DFT results

Al2NiTi (I4/mmm); DFT-PBEsol; total magnetic moment per atom: 0.05 μB per atom
β-Sn (I41/amd); DFT-PBEsol; average DOS within approximately ±0.2 eV of the Fermi level: 0.471 states/eV per atom; Fermi velocity averaged over the Fermi surface: 12.85 10⁵ m/s; ΔE relative to P63/mmc: -44.25 meV per atom
Hg2RbAsSe (I-4m2); PET-OMAD-S+D3(BJ) (machine-learned potential); formation enthalpy: -0.23 eV per atom
Nb2InC MAX phase (P63/mmc), +1.5% biaxial strain in the (11-20) plane, other dimensions held; revTPSS; average DOS within approximately ±0.2 eV of the Fermi level: 0.458 states/eV per atom
half-Heusler MnCoSb (F-43m); CHGNet 0.3.0 (machine-learned potential); Hill-averaged shear modulus GH: 12.36 GPa; polycrystalline Young's modulus (Hill): 35.65 GPa; elastic constant C11: 135.6 GPa; elastic constant C12: 87.96 GPa; elastic constant C44: 7.70 GPa; Poisson's ratio νH in the Hill approximation: 0.443
SnK2GeO4 (C2); LAK (remark: doubtful); hole eff. mass (directional harmonic avg.): 5.234 m_0
In3ScO6 (R32), ordered, space group R32, 50% unlike pairs; DFT-PBEsol (remark: doubtful); hole eff. mass (directional harmonic avg.): 2.218 m_0
SnMgS2, 2D form; DFT (LDA); electron effective mass: 0.27 m_0
ordered GeTe0.5Se0.5, 2D form, uniaxial ε = -1% along the shortest lattice translation; HSE06@PBE; calculated bandgap: 1.09 eV
NiRbCl3 (P63/mmc), -1% (0001) biaxial strain; PET-OMat-S (machine-learned potential) (remark: without LO-TO splitting); top zone-centre optical mode: 272 cm^-1
zinc-blende CdS; DFT-PBE; compression modulus: 54 GPa [measured: CdS (P63mc): bulk modulus 64.3 GPa]
hcp Ir (P63/mmc), +3% biaxial strain in the (11-20) plane; MACE-MPA-0 (machine-learned potential); strain energy: 49.45 meV per atom; mean in-plane normal stress in the tension-positive convention: 17.65 GPa
Cs2Sn2Cl3Br3 (P-4m2), +2.4% uniaxial strain along [100]; HSE06@PBE; calculated bandgap: 1.39 eV [measured: unstrained CsSnCl1.5Br1.5 (alloy, Pm-3m): band gap 2.26 eV (diffuse reflectance)]
Hf2Zr3CN4 (I4mm); DFT-PBE; cell volume per atom: 12.1 Å^3/atom
SrInAlO4 (R3m); DFT-PBE (remark: doubtful: it includes the strain energy of another functional's geometry); formation enthalpy: -2.20 eV per atom
MgZnGe2O6 (R3), on the lattice of MgZnSn2O6; DFT (LDA); hole eff. mass (directional harmonic avg.): 1.956 m_0
NbC (P63/mmc); PET-OMAD-S (machine-learned potential); relative energy (rocksalt phase = 0): 57.95 meV per atom
GaAuSSe (P3m1); PBE+D3(BJ) (remark: doubtful); cell volume per atom: 23.9 Å^3/atom
rock-salt TiN; DFT-PBE; average DOS within approximately ±0.2 eV of the Fermi level: 0.428 states/eV per atom; Fermi velocity averaged over the Fermi surface: 6.971 10⁵ m/s
ordered Cd0.5Hg0.5S (P-4m2), -0.75% (001) biaxial strain; DFT-PBE; cell volume per atom: 26.4 Å^3/atom
ZrSe2 (P42/nmc); DFT (LDA); cell volume per atom: 22.7 Å^3/atom
ordered Cs0.5K0.5Cl (R-3m), at 4 GPa; GW (G0W0 from PBEsol); calculated bandgap: 8.01 eV
SnTiCa2O6 (Amm2); DFT-PBE (remark: without LO-TO splitting); top zone-centre optical mode: 791 cm^-1
FeAsI (Pmn21); DFT (r2SCAN); calculated bandgap: 0.61 eV